Computed values

Task: estimate the LAK result for Zr2Ni2Ge3Si (space group Pm, No. 6).
Answer: theoretical E_gap 0.00 eV

Task: estimate the HSE06@PBE result for GeSiN2O (space group P2_1, No. 4) (-1% uniaxial strain parallel to [010]).
Answer: theoretical E_gap 5.24 eV

Task: estimate the GW (G0W0 from PBE) result for ordered Sc0.75Al0.25N (space group C2/m, No. 12) (biaxially strained by -2.4% in the (001) plane).
Answer: theoretical E_gap 1.16 eV

Task: estimate the GW (G0W0 from PBE) result for tetragonal lead titanate (space group P4mm, No. 99) (+3.6% uniaxial strain parallel to [001]).
Answer: theoretical E_gap 3.89 eV

Q: What does r²SCAN give for Cd2ZnS2Se (space group P3m1, No. 156)?
A: The theoretical E_gap is 1.12 eV.

Q: What does PBEsol give for AlB3As4 (space group P-43m, No. 215) (-4.5% (001) biaxial strain, out-of-plane dimension fixed)?
A: The theoretical E_gap is 0.36 eV.

Q: What does r²SCAN give for RbMgBi (space group P4/nmm, No. 129) (lattice parameters set to KMgBi values)?
A: The theoretical E_gap is 1.07 eV.

Q: What does PBE0 give for CoSbS (space group P213) (-1.6% biaxial strain in the (001) plane)?
A: The theoretical E_gap is 1.94 eV.
Experimentally, CoSbS (Pbca) has a band gap of 0.69 eV (undoped, from high-temperature resistivity, Arrhenius fit of resistivity).

Task: estimate the PBE result for PtNi3In4 (space group R3, No. 146).
Answer: theoretical E_gap 0.00 eV

Task: estimate the PBE result for TiMo3N4 (space group P-6m2, No. 187) (biaxially strained by +1.5% in the (0001) plane).
Answer: theoretical E_gap 0.00 eV

Q: What does PBE0@PBE give for Zr7N4O8 (space group P-1)?
A: The theoretical E_gap is 4.82 eV.

Q: What does HSEsol give for a two-dimensional crystal of CrTaSe4 (uniaxially strained by +1.6% along a shortest lattice vector)?
A: The theoretical E_gap is 0.00 eV.

Q: What does PBEsol give for NbWCr2N2 (space group P4/nmm, No. 129) (biaxially strained by +0.75% in the (100) plane)?
A: The theoretical E_gap is 0.00 eV.

Q: What does r²SCAN give for ordered Ge0.5Si0.5O2 (space group P6_3, No. 173) (at 9 gigapascals)?
A: The theoretical E_gap is 5.32 eV.

Task: estimate the SCAN result for Ga2TeSe (space group R3m) (at 4 GPa).
Answer: theoretical E_gap 0.18 eV
As measured, GaTe0.5Se0.5 (alloy, monoclinic, C2/m) has a band gap of 1.8 eV (nanostructure, photoluminescence).

Task: estimate the PBEsol result for Ge4S2SeTe (space group Pmmm, No. 47).
Answer: theoretical E_gap 0.00 eV

Q: What does HSE06@PBE give for GaAlBN3 (space group Cm, No. 8) (at 16 gigapascals)?
A: The theoretical E_gap is 2.67 eV.

Task: estimate the r2SCANh result for In4GaSb3As2 (space group Imm2, No. 44) (lattice parameters set to In4GaSb3P2 values).
Answer: theoretical E_gap 0.69 eV

Q: What does PBEsol+D3 give for Sb4SeTe5 (space group Cm) (at 3 GPa)?
A: The theoretical E_gap is 0.00 eV.

Task: estimate the HSE06@PBE result for GaAlAs2 (space group Cc).
Answer: theoretical E_gap 1.68 eV

Q: What does LDA give for aluminum phosphate (space group I-4, No. 82)?
A: The theoretical E_gap is 5.99 eV.
Measurements on AlPO4 (phase not stated) find an optical gap of 8.1 eV.

Task: estimate the HSE06@PBE result for Se3Cl2 (space group P21/c).
Answer: theoretical E_gap 2.36 eV

Q: What does LDA give for Au3AlGa2S3Se3 (space group Cm, No. 8)?
A: The theoretical E_gap is 0.00 eV.

Q: What does PBE+D3(BJ) give for Mo3SnS6Se2 (space group P3m1, No. 156)?
A: The theoretical E_gap is 0.16 eV.

Q: What does PBEsol give for Sn4Ge3Si5 (space group Cm, No. 8) (at 6 gigapascals)?
A: The theoretical E_gap is 0.00 eV.

Task: estimate the RPBE result for a sheet of SnSeS (+3% biaxial strain in its plane).
Answer: theoretical E_gap 1.03 eV

Task: estimate the optB88-vdW result for BST50 (space group Fm-3m, No. 225) (+3.38% [001]/[110] shear strain).
Answer: theoretical E_gap 1.64 eV
Experimentally, Ba0.5Sr0.5TiO3 (alloy, Pm-3m) has an optical gap of 3.2 eV (film, spin-coated at 8000 rpm on Si(100), annealed 850 C, reflectance Tauc plot).

Q: What does r2SCAN+D3(BJ) give for In2Ga6Te3Se5 (space group P3m1, No. 156)?
A: The theoretical E_gap is 0.85 eV.

Task: estimate the HSE06@PBE result for sodium oxide (space group Fm-3m, No. 225) (+4.5% [001]/[110] shear strain).
Answer: theoretical E_gap 3.46 eV

Task: estimate the LAK result for KAs2 (space group Fd-3m).
Answer: theoretical E_gap 0.00 eV

Q: What does HSE06@PBE give for GaBNAs (space group P-6m2, No. 187)?
A: The theoretical E_gap is 1.00 eV.

Task: estimate the PBE+D3(BJ) result for ordered AlSe0.75S0.25 (space group P3m1, No. 156).
Answer: theoretical E_gap 1.23 eV